Calculated properties

InSbY3Al3N8 [Pm, #6] was studied in PBEsol (remark: doubtful: it includes the strain energy of another functional's geometry), where its E_form equals -1.00 eV per atom.
luzonite AlGa3As4 [P-43m] was studied in PBEsol, where its E_form equals -0.34 eV per atom.
Within PBEsol, Si5GeSn4 [Cm] (remark: doubtful: it includes the strain energy of another functional's geometry) is found to have an E_form of 0.11 eV per atom.
Within PBE+D3(BJ), low quartz (silica) (remark: doubtful: it includes the strain energy of another functional's geometry) is found to have an E_form of -2.76 eV per atom. Experimentally, it has a formation enthalpy of -910.9 kJ/mol (298 K, Kubaschewski thermochemical tables).
La2Ni2In [P4/mbm, #127] was studied in MACE-MPA-0 (machine-learned potential), where its E_form equals -0.46 eV per atom.
ScTaO4 (scandium tantalate) [P21, #4] was studied in PBE (remark: doubtful: it includes the strain energy of another functional's geometry), where its E_form equals -3.21 eV per atom.
RuIr [P-6m2, #187] was studied in PET-OMat-S (machine-learned potential), where its E_form equals -0.03 eV per atom.
Within PBE, chalcopyrite zinc tin arsenide (remark: doubtful: it includes the strain energy of another functional's geometry) is found to have an E_form of -0.18 eV per atom. As measured, it has a formation enthalpy of -58.6 kJ/mol.
Within PBE, TiNbRu4Al2 [R-3m, #166] (remark: doubtful: it includes the strain energy of another functional's geometry) is found to have an E_form of -0.70 eV per atom.
Within PET-MAD-S 1.6 (machine-learned potential), ordered W0.25Mo0.75N [P-6m2, #187] is found to have an E_form of -0.48 eV per atom.
InGa5N6 [Pm] was studied in LDA (remark: doubtful: it includes the strain energy of another functional's geometry), where its E_form equals -0.58 eV per atom.
A sheet of 1T-TaS2 [P-3m1] (1 layer) was studied in LDA, where its E_form equals -1.16 eV per atom.
HfTiN [Cmmm] was studied in PBEsol, where its E_form equals -1.44 eV per atom.
Within MACE-MPA-0 (machine-learned potential), InAl6P5As2 [Imm2, #44] is found to have an E_form of -0.53 eV per atom.
Within PBEsol, Ti2Nb2Co3Ru [Fmmm, #69] is found to have an E_form of -0.26 eV per atom.
hexagonal CoNiP was studied in PET-OMat-S (machine-learned potential), where its E_form equals -0.50 eV per atom.
CrO3 (chromium trioxide) [Ama2, #40] was studied in PBE+D3(BJ), where its E_form equals -1.64 eV per atom. Experiment gives it a formation enthalpy of -139.3 kcal/mol (291 K).
Within PBEsol, a sheet of α-GeSe [Pnma] (1 layer) (remark: doubtful: it includes the strain energy of another functional's geometry) is found to have an E_form of -0.16 eV per atom.
A 2D slab of MoVS4 [Pmmn, #59] (1 layer) was studied in PET-MAD-S 1.6 (machine-learned potential) (remark: doubtful: it includes the strain energy of another functional's geometry), where its E_form equals -1.01 eV per atom.
Within PBEsol, InGaScAlO6 [Cm, #8] is found to have an E_form of -2.57 eV per atom.
Within revTPSS, CsKSe [F-43m] (remark: doubtful: it includes the strain energy of another functional's geometry) is found to have an E_form of -1.11 eV per atom.
Within LDA, ordered Mg5Al0.5In1.5 [Cm, #8] (remark: doubtful: it includes the strain energy of another functional's geometry) is found to have an E_form of -0.06 eV per atom.
W2MoSi6 [I4/mmm] was studied in PET-OMat-S (machine-learned potential), where its E_form equals -0.38 eV per atom.
Within PET-MAD-S 1.6 (machine-learned potential), NbMoV8Si6 [I-42m] is found to have an E_form of -0.56 eV per atom.
Within PBEsol, ordered CdS0.5Se0.5 [P3m1, #156] is found to have an E_form of -0.58 eV per atom.
Ge2ZrTiO8 [P2/m] was studied in optB88-vdW (remark: doubtful: it includes the strain energy of another functional's geometry), where its E_form equals -2.65 eV per atom.
CdHg6Se2Te5 [R3m] was studied in PBE, where its E_form equals -0.21 eV per atom.
rock-salt lithium bromide was studied in r2SCAN, where its E_form equals -1.83 eV per atom. As measured, LiBr (Fm-3m) has a formation enthalpy of -350.2 kJ/mol (298 K, thermochemical tables).
TiS (titanium monosulfide) [P-6m2, #187] was studied in LDA (remark: doubtful: it includes the strain energy of another functional's geometry), where its E_form equals -1.77 eV per atom. As measured, TiS (P63/mmc) has a formation enthalpy of -65 kcal/mol (298 K).
YLuNb2O8 [P1] was studied in MACE-MPA-0 (machine-learned potential), where its E_form equals -3.20 eV per atom.
Within PBE, LiCuCl2 [P3m1, #156] is found to have an E_form of -1.14 eV per atom.
HfGeSi2N4O2 [P1, #1] was studied in PBEsol (remark: doubtful: it includes the strain energy of another functional's geometry), where its E_form equals -1.43 eV per atom.